Cu3AsS4 in Pmn21
functional: HSE06 hybrid DFT
calculated band gap: 0.97 eV
measured: band gap = 1.36 eV

LiN3 in I-4m2
functional: HSE06 hybrid DFT
calculated band gap: 5.51 eV

B3PS2 in R3m
functional: HSE06 hybrid DFT
calculated band gap: 2.28 eV

Cd3Be(SCN)8 in P1
functional: r2SCAN meta-GGA
calculated band gap: 3.62 eV

ZnCu3Sr3H in R3m
functional: r2SCAN meta-GGA
calculated band gap: 0.00 eV

GaInI2 in Amm2
functional: HSE06 hybrid DFT
calculated band gap: 1.71 eV

BiHgCs in P-6m2
functional: HSE06 hybrid DFT
calculated band gap: 0.00 eV

beryllium chromate in I-4
functional: HSE06 hybrid DFT
calculated band gap: 4.00 eV

LiMgGe in Pmmn
functional: DFT (PBEsol)
calculated band gap: 0.00 eV

Ir2NaB2 in Fddd
functional: r2SCAN meta-GGA
calculated band gap: 0.00 eV

RhGaO3 in R-3
functional: HSE06 hybrid DFT
calculated band gap: 3.35 eV

Bi4RuI2 in I4/m
functional: r2SCAN+rVV10
calculated band gap: 0.65 eV

Na2CsAs in Fm-3m
functional: G0W0 with spin-orbit coupling
calculated band gap: 1.73 eV

AgNH3Br in P21/m
functional: HSE06 hybrid DFT
calculated band gap: 3.59 eV

Be2CuNb2 in P4/mbm
functional: r2SCAN meta-GGA
calculated band gap: 0.00 eV

ScCa2P2F in P-3m1
functional: GW (G0W0 from r2SCAN)
calculated band gap: 1.25 eV

CeThO4 in P4/mmm
functional: r2SCAN+D4
calculated band gap: 1.96 eV

PdRb2Se2 in Immm
functional: r2SCAN+rVV10
calculated band gap: 1.12 eV

GaNH2F2 in Imm2
functional: DD-RSH-CAM with spin-orbit coupling
calculated band gap: 9.44 eV

Na5SbS4Cl2 in Amm2
functional: r2SCAN+rVV10
calculated band gap: 2.61 eV

SnCuSm3S7 in P63
functional: HSE06 hybrid DFT
remark: 4f levels left out
calculated band gap: 2.65 eV

BaPd2 in P63/mmc
functional: r2SCAN meta-GGA
calculated band gap: 0.00 eV

GaZnCa in Imm2
functional: DFT (PBEsol)
calculated band gap: 0.00 eV

Co2Lu2Ca in R-3m
functional: r2SCAN meta-GGA
calculated band gap: 0.00 eV